Computed values

With GGA-PBEsol, we obtain for Ge₃Si₂Sn (space group I4̄m2, tetragonal) ((001) in-plane biaxial strain of +2%) a unit-cell parameter a of 4.125 Å, a c-axis length of 16.91 Å, a ρ of 4.533 g cm⁻³, an average distance from each atom to its closest neighbor of 2.472 Å, a minimum distance from Ge to its nearest neighbors of 2.443 Å and a maximum first-shell Ge–neighbour separation r_max of 2.606 Å. Calculations on Y3TaO7 (space group C2221) (-2% uniaxial strain along [010]) with GGA-PBEsol yield a unit-cell parameter a of 7.510 Å, a b of 10.23 Å, a c-axis length of 7.438 Å, a ρ of 6.506 g cm⁻³, an average distance from each atom to its closest neighbor of 2.085 Å and a minimum distance from Ta to its nearest neighbors of 1.923 Å. As measured, Y3TaO7 (C2221) has a = 7.424, b = 10.476, c = 7.452 Å (diffraction, on the paper's own axes). With GGA-PBEsol, we obtain for Cd₅S₄Se (space group R3m, rhombohedral) a unit-cell parameter a of 4.162 Å, a c-axis length of 51.03 Å, a ρ of 5.007 g cm⁻³ and an average distance from each atom to its closest neighbor of 2.536 Å. Calculations on Ag₄BrCl₄Cs₂I (space group Pm, monoclinic) (-2.4% uniaxial strain parallel to [001]) with GGA-PBEsol yield a unit-cell parameter a of 7.806 Å, a b of 5.767 Å, a c-axis length of 8.605 Å, a ρ of 4.717 g cm⁻³, an average distance from each atom to its closest neighbor of 2.739 Å and a minimum distance from Ag to its nearest neighbors of 2.549 Å. With GGA-PBEsol, we obtain for Ga₃N₂P (space group P3m1, trigonal) ((0001) in-plane biaxial strain of -1%) a unit-cell parameter a of 3.352 Å, a c-axis length of 16.95 Å, a ρ of 5.397 g cm⁻³, an average distance from each atom to its closest neighbor of 2.027 Å, a minimum distance from N to its nearest neighbors of 1.943 Å and a maximum first-shell N–neighbour separation r_max of 2.021 Å. With GGA-PBE, we obtain for AlAs₂Ga₂P (space group Imm2, orthorhombic) (-1.2% uniaxial strain parallel to [001]) a unit-cell parameter a of 4.020 Å, a b of 12.06 Å, a c-axis length of 5.590 Å, a ρ of 4.256 g cm⁻³, an average distance from each atom to its closest neighbor of 2.420 Å and a minimum distance from P to its nearest neighbors of 2.391 Å. With GGA-PBEsol, we obtain for N₃NbTi₂ (space group I4/mmm, tetragonal) a unit-cell parameter a of 3.024 Å, a c-axis length of 12.78 Å, a ρ of 6.554 g cm⁻³, an average distance from each atom to its closest neighbor of 2.092 Å, a minimum distance from Nb to its nearest neighbors of 2.138 Å and a maximum first-shell Nb–neighbour separation r_max of 2.167 Å. Calculations on Hf2Nb2VC5 (space group R3m) (at 1.5 GPa) with GGA-PBEsol yield a unit-cell parameter a of 3.149 Å, a c-axis length of 38.28 Å, a ρ of 9.907 g cm⁻³, an average distance from each atom to its closest neighbor of 2.205 Å, a minimum distance from V to its nearest neighbors of 2.129 Å and a maximum first-shell V–neighbour separation r_max of 2.148 Å. With r²SCAN, we obtain for Hf3Ti3N4O6 (space group Cm) a unit-cell parameter a of 10.09 Å, a b of 3.917 Å, a c-axis length of 10.24 Å, a ρ of 6.820 g cm⁻³, an average distance from each atom to its closest neighbor of 1.977 Å and an angle β between the conventional lattice vectors a and c of 90.39 °. With r²SCAN, we obtain for CdSe₂Te₂Zn₃ (space group Pm, monoclinic) a unit-cell parameter a of 5.964 Å, a b of 4.226 Å, a c-axis length of 8.552 Å, a ρ of 5.559 g cm⁻³, an average distance from each atom to its closest neighbor of 2.534 Å and an angle β between the conventional lattice vectors a and c of 90.24 °. With GGA-PBE, we obtain for MnGa₂Se₄ (manganese gallium selenide) (space group I4̄2m, tetragonal) (remark: not the ground state) a unit-cell parameter a of 5.531 Å, a c-axis length of 11.70 Å, a ρ of 4.737 g cm⁻³ and an average distance from each atom to its closest neighbor of 2.474 Å. Calculations on AgAuBiPd (space group R3̄m, rhombohedral) (under an applied pressure of 20 GPa) with GGA-PBE yield a unit-cell parameter a of 4.596 Å, a c-axis length of 22.60 Å, a ρ of 14.95 g cm⁻³, an average distance from each atom to its closest neighbor of 2.807 Å, a minimum distance from Bi to its nearest neighbors of 2.801 Å and a maximum first-shell Bi–neighbour separation r_max of 2.835 Å.